r2SCAN+D3(BJ) predicts that a 2D sheet of ordered In$_{0.5}$Ga$_{0.5}$Se in #164 (3 ML) has an average nearest-neighbor distance ⟨d$_{NN}$⟩ of 2.555 Å, a height difference Δz between the highest and lowest atoms of 21.71 Å and an average spacing between adjacent layers of 8.319 Å.
optB86b-vdW predicts that a sheet of WMoSe4 in Pmma (2 layers) has an ionization potential (IP) of 5.18 eV.
r2SCAN+D3(BJ) gives PbCdTe$_{2}$ in #160 a theoretical electronic band gap of 0.74 eV.
PBE gives a (110)-oriented surface of zinc-blende copper(I) chloride in #216 (5.6 Å slab) an ionization potential (IP) of 4.70 eV.
PBE gives Sn$_{4}$S$_{6}$TeSe in #160 a formation enthalpy of -0.28 eV atom⁻¹.
r²SCAN gives the (001) surface of rock-salt CaSe in Fm-3m (11.8 Å film) a theoretical electronic band gap of 2.60 eV. As measured, bulk CaSe (NaCl type, Fm-3m) has a band gap of 3.85 eV (single crystal, 2 K, indirect, X conduction band to Gamma valence band).
MS2 predicts that a (100)-oriented surface of LaRhGe$_{3}$ in #107 (6.6 Å slab) has a work function φ of 3.98 eV.
vdW-DF-cx predicts that BN in P-6m2 has an atomic volume of 8.7 Å^3/atom. In the lab, BN (F-43m) shows a volume of 5.91 Å³/atom (diffraction).